Simulation summary

formula	symmetry	case	method	remark	result	observed
A15 trichromium silicide	-	-	MACE-MPA-0 (machine-learned potential)	-	cell volume per atom 11.4 Å³/atom	volume 11.81 Å³/atom (diffraction)
monoclinic MnSb2S4	C2/m	+0.75% biaxial strain in the (001) plane	HSEsol	-	maximum atom-resolved spin moment 4.466 μB	-
W4Cr	No. 166	under biaxial strain of -3% in the (11-20) plane, other dimensions fixed	DFT (PBE)	-	nearest-neighbor distance averaged over all atoms 2.612 Å; shortest Cr nearest-neighbour distance 2.609 Å; distance from chromium to the furthest atom in its first coordination sphere 2.680 Å	-
B2NAs	No. 12	-	r2SCAN+rVV10	-	ΔE_f -0.14 eV per atom	-
Ru4RhCo3	Pmm2	+2% biaxial strain in the (001) plane	SevenNet-l3i5 (machine-learned potential)	-	strain energy E_s 9.547 meV/atom; average in-plane stress (σ_xx + σ_yy)/2 (tensile > 0) 5.799 GPa	-
PbVO3	No. 99	under biaxial strain of +0.75% in the (001) plane	DFT (PBEsol)	doubtful: the gap is so narrow that the bands may be inverted	hole eff. mass (directional harmonic avg.) 4.078 m_0	-
In2O3	R-3c	at 15 GPa	DFT (PBEsol)	doubtful	c 13.90 Å	In2O3 (rhombohedral, R-3c) at ambient pressure: a = 5.478, c = 14.51 Å
Cs2ClBr	No. 123	under biaxial strain of +1.2% in the (001) plane	DFT (PBE)	-	theoretical smallest valence-to-conduction band gap at the same k-point 4.823 eV	-
Hf2TiMoSi4	No. 6	under biaxial strain of +1% in the (001) plane	SevenNet-l3i5 (machine-learned potential)	-	strain energy E_s 2.003 meV/atom; average in-plane stress (σ_xx + σ_yy)/2 (tensile > 0) 2.006 GPa	-
BiSbSeTe2	R3m	-	PET-MAD-S 1.6+D3(BJ) (machine-learned potential)	-	cell volume per atom 31.7 Å³/atom	-
Al6NP2As3	No. 156	-	DFT (PBEsol)	-	ΔE_f -0.46 eV per atom	-
FeAu2Ni	No. 123	-	EAM (force field)	not the ground state	Hill-averaged shear modulus G_H 40.11 GPa; Hill-averaged Young's modulus 110.3 GPa; stiffness matrix element C11 198.6 GPa; stiffness matrix element C12 134.0 GPa; stiffness matrix element C13 135.8 GPa; stiffness matrix element C33 149.4 GPa	-
TaPO	No. 14	-	r2SCAN meta-GGA	-	ΔE_f -1.53 eV per atom	-
Al4P3N	P-43m	-	DFT (PBE)	-	ρ_calc 2.518 g/cm^3; nearest-neighbor distance averaged over all atoms 2.138 Å; lattice parameter a 5.213 Å; Al-site bond distance averaged over the first neighbor shell 2.010 Å	-
4H-SiC	P63mc	started as P63mc	DFT (PBE)	doubtful: it includes the strain energy of another functional's geometry	ΔE_f -0.27 eV per atom	formation enthalpy -66.6 kJ/mol, or -0.345 eV/atom (4H)
rock salt lanthanum monosulfide	No. 225	-	DFT (PBEsol)	-	lattice parameter a 5.803 Å; ρ_calc 5.810 g/cm^3; nearest-neighbor distance averaged over all atoms 2.902 Å	a = 5.86 Å (NaCl type), density 5.75 g/cm³ (293 K)
RuIr5	C2/m	-3.6% uniaxial strain along [001], other dimensions held	r2SCAN meta-GGA	-	nearest-neighbor distance averaged over all atoms 2.633 Å; shortest Ru nearest-neighbour distance 2.631 Å; distance from ruthenium to the furthest atom in its first coordination sphere 2.717 Å	-
Fe2MnNi	No. 10	-	DFT (PBE)	not the ground state	cell volume per atom 10.9 Å³/atom	-
WAl5	P6322	+1.6% uniaxial strain along [0001]	DFT-LDA	-	DOS within ~0.4 eV of E_F 0.183 states/eV per atom; strain energy E_s 3.215 meV/atom; uniaxial tensile stress (negative in compression) 4.221 GPa	-
Ba2TiTaO6	P4/mmm	-	SevenNet-l3i5 (machine-learned potential)	-	Hill-averaged shear modulus G_H 88.54 GPa; Hill-averaged Young's modulus 222.6 GPa; stiffness matrix element C11 297.7 GPa; stiffness matrix element C12 99.74 GPa; stiffness matrix element C13 87.94 GPa; stiffness matrix element C33 238.6 GPa	-
ScGa3Al2N6	No. 156	-	DFT (PBEsol)	-	lowest zone-center optical phonon frequency (negative if imaginary) 68.32 cm^-1; orientationally averaged electronic relative permittivity ε_r,∞ 5.680	-
CdZn4S4Se	No. 160	-	DFT (PBE)	-	cell volume per atom 21.9 Å³/atom	-
Ga2Sb2S3Te2Se	-	nanosheet	DFT (PBE)	doubtful	electron affinity (EA) 3.98 eV	-
Sb	R-3m	-	DFT-LDA	doubtful	DOS within ~0.4 eV of E_F 0.425 states/eV per atom	-
ZrTaAl2	Pmm2	on the lattice of ZrTaSi2	DFT (PBE)	-	nearest-neighbor distance averaged over all atoms 2.668 Å; average distance from the Al site to its 12 nearest neighbors 2.916 Å	-
rock salt scandium antimonide	-	-	DFT (PBEsol)	-	DOS within ~0.2 eV of E_F 0.186 states/eV per atom; Fermi velocity averaged over the Fermi surface 6.530 10⁵ m/s	-
B2 cobalt monosilicide	-	-	DFT (PBE)	-	cell volume per atom 10.8 Å³/atom	-
α-cobalt	-	-	DFT (PBE)	without LO-TO splitting	highest phonon wavenumber at q = 0 (without LO–TO splitting) 232 cm^-1	-
Lu2Zn17	No. 166	under biaxial strain of +0.8% in the (0001) plane	PET-OMAD-S (machine-learned potential)	-	cell volume per atom 15.1 Å³/atom	unstrained Lu2Zn17 (R-3m): volume 15.85 Å³/atom (diffraction)
Mg4SnSiO8	No. 156	-	DFT (PBEsol)	-	ΔE_f -2.51 eV per atom	-
PtNiGeSi	No. 99	-	rSCAN	-	DOS within ~0.2 eV of E_F 0.247 states/eV per atom; Fermi velocity averaged over the Fermi surface 6.436 10⁵ m/s	-
Ge2SnN4	No. 6	-	PET-OMat-S (machine-learned potential)	-	cell volume per atom 14.0 Å³/atom	-